{"formula": "PtSe4Ti", "sg": "C2/m, No. 12", "case": "sheet, thickness 1 layer", "xc": "r2SCAN+D3(BJ)", "calculated minimum vertical band gap [eV]": 1.020}
{"formula": "Mo8TaTi3", "sg": "Immm, No. 71", "case": "Fe replacing Mo (next to 4 Mo, 1 Ta and 3 Ti), 1/24 substitution", "xc": "PET-OMat-S (machine-learned potential)", "substitutional energy [eV]": 0.3}
{"formula": "Sn2SbTe3Se", "sg": "C2", "xc": "PBEsol", "average volume per atom [Å³/atom]": 32}
{"formula": "Be4HfZr", "sg": "C2/m", "xc": "LDA", "DOS within ~0.4 eV of EF [states/eV per atom]": 0.653}
{"formula": "ordered Y2Si1.5Ge1.5", "sg": "Cm, No. 8", "xc": "PBEsol", "average volume per atom [Å³/atom]": 20}
{"formula": "IGZO", "sg": "R3m, No. 160", "case": "Fe replacing Ga, 1/7 substitution", "xc": "r2SCAN", "substitutional energy [eV]": 1.2}
{"formula": "Ti3C2O", "sg": "C2/m", "case": "V substituting for Ti (site 1 of 2), 1 in 18", "xc": "r2SCAN+SOC", "remark": "doubtful: it includes the strain energy of another functional's geometry", "substitutional energy [eV]": 1.2}
{"formula": "Pd3Cu3Ga2", "sg": "Pmmm", "case": "neutral Cu vacancy (next to 4 Cu, 4 Ga and 4 Pd), 32-atom cell", "xc": "r2SCAN", "DOS within ~0.4 eV of EF [states/eV per atom]": 0.277}
{"formula": "L12 FePt3", "xc": "SevenNet-l3i5 (machine-learned potential)", "average volume per atom [Å³/atom]": 15, "expt.": "volume = 14.42 Å³/atom (diffraction)"}
{"formula": "In5Ga2AsSb6", "sg": "P1", "case": "neutral Sb vacancy (site 1 of 6), 28-atom cell", "xc": "HSE06", "calculated HOMO-LUMO gap [eV]": 0.000}
{"formula": "TiBiO4", "sg": "Cmcm", "xc": "PBEsol", "enthalpy of formation [eV per atom]": -2.0}
{"formula": "scandium(III) selenide", "sg": "R-3m, No. 166", "case": "As replacing Se (6-fold site), 1/21 substitution", "xc": "r2SCAN", "remark": "doubtful: it includes the strain energy of another functional's geometry", "substitutional energy [eV]": 2.1}
{"formula": "AlCoNiRh", "sg": "I-4m2, No. 119", "case": "neutral Rh-site vacancy, 32-site supercell", "xc": "r2SCAN+rVV10", "DOS within ~0.4 eV of EF [states/eV per atom]": 0.700, "spin polarisation of the electronic states near the Fermi level [%]": -52.37, "total spin magnetic moment of the cell [μ_B]": 20.74, "highest spin moment of any atom [μ_B]": 1.905}
{"formula": "In3Al2Sb5", "sg": "Imm2", "xc": "r2SCAN+D3(BJ)-ATM", "average volume per atom [Å³/atom]": 32}
{"formula": "lithium hexafluoroplumbate", "sg": "R3, No. 146", "case": "neutral F-site vacancy (site 1 of 2), 36-site supercell", "xc": "HSE06", "calculated largest eigenvalue gap in the neighborhood of the Fermi level [eV]": 2.966, "calculated HOMO-LUMO gap [eV]": 1.713, "total spin magnetic moment of the cell [μ_B]": 1, "highest spin moment of any atom [μ_B]": 0.189}
{"formula": "indium sulfide(100) surface", "sg": "P21/m, No. 11", "case": "slab thickness = 12.4 Å", "xc": "r2SCAN", "calculated minimum vertical band gap [eV]": 1.544, "expt.": "bulk In2S3 (β, I41/amd): smallest direct gap = 2.03 eV (300 K, optical)"}
{"formula": "Cu2Na2S4Zr(001) surface", "sg": "C2/m, No. 12", "case": "slab thickness = 6.5 Å", "xc": "mBEEF", "electron affinity χ [eV]": 2.5}
{"formula": "Au5Cu4Ga2(100) surface", "sg": "C2/m, No. 12", "case": "slab thickness = 4.3 Å", "xc": "PBEsol", "remark": "doubtful", "DOS within ~0.2 eV of EF [states/eV per atom]": 0.300}
{"formula": "Al2BaGa2O7", "sg": "P63/m, No. 176", "xc": "PBEsol", "bulk modulus B [GPa]": 153}
{"formula": "AuNb2Pt9", "sg": "P4/mmm, No. 123", "case": "neutral Au on the Nb site, 24-site supercell", "xc": "r2SCAN", "DOS within ~0.4 eV of EF [states/eV per atom]": 0.748}
{"formula": "YPd2Sn", "sg": "P63/mmc", "case": "(10-10) surface, 3.9 Å film", "xc": "HSE06", "remark": "doubtful", "DOS within ~0.2 eV of EF [states/eV per atom]": 0.404}
{"formula": "SbTeTi", "sg": "Immm, No. 71", "xc": "PBEsol", "DOS within ~0.4 eV of EF [states/eV per atom]": 0.293}
{"formula": "PdNi6", "sg": "R-3m", "case": "(11-20) surface, 6.3 Å film", "xc": "r2SCAN", "surface energy [J m⁻²]": 2.2}
{"formula": "Ta2SnO6", "sg": "C2/m", "xc": "HSE06", "calculated bandgap [eV]": 3.3}
{"formula": "Ag3Pd12Rh", "sg": "P4/mmm, No. 123", "case": "neutral Ag-site vacancy (site 1 of 2), 32-atom cell, μi = μi(pure element)", "xc": "MACE-MPA-0 (machine-learned potential)", "E_f [eV]": 1.4}
{"formula": "LaZn5Ga7", "sg": "C2", "case": "neutral Ga vacancy (next to 5 Ga, 2 La and 5 Zn), 26-atom cell, from the pure elements", "xc": "r2SCAN", "remark": "doubtful", "E_f [eV]": -0.2}
{"formula": "AsGa7P6", "sg": "R3m, No. 160", "case": "neutral P on the Ga site (site 2 of 7), 42-site supercell", "xc": "r2SCAN", "mean radial shift ⟨Δr⟩ of the defect's first neighbours (negative if inward) [angstrom]": 0.054, "displacement d_max of the most displaced host atom [angstrom]": 0.073}
{"formula": "Nb3Ni", "sg": "Pm-3n, No. 223", "case": "neutral Ni-site vacancy, supercell size: 32 atoms, chemical potential limit: Ni-rich", "xc": "SevenNet-l3i5 (machine-learned potential)", "E_f [eV]": 3.1}
{"formula": "Sc3RhPt3", "sg": "R-3", "case": "Fe substituting for Rh (14-fold site), 1 in 4", "xc": "v2-sregTM", "DOS within ~0.4 eV of EF [states/eV per atom]": 0.595, "spin polarisation of the electronic states near the Fermi level [%]": -6.74, "total spin magnetic moment of the cell [μ_B]": 3.425, "highest spin moment of any atom [μ_B]": 3.110}
{"formula": "S3Sr4(10-11) surface", "sg": "R-3m, No. 166", "case": "slab thickness = 10.9 Å", "xc": "PET-MAD-S 1.6 (machine-learned potential)", "surface energy [J m⁻²]": 0.9}
{"formula": "Cs2PdH2", "sg": "I4/mmm", "case": "Sr substituting for Cs, 1 in 10", "xc": "r2SCAN", "cell length a [angstrom]": 4.436, "c lattice constant [angstrom]": 13.28, "mean dopant-site bond length (CN = 5) [angstrom]": 2.679, "per-atom volume change ΔV/V0 [%]": -3.255}
{"formula": "Ge2NiPtTi2", "sg": "Pm, No. 6", "case": "neutral Ge-site vacancy (site 4 of 8), 48-atom cell, μi = μi(pure element)", "xc": "r2SCAN+rVV10", "E_f [eV]": 4.2}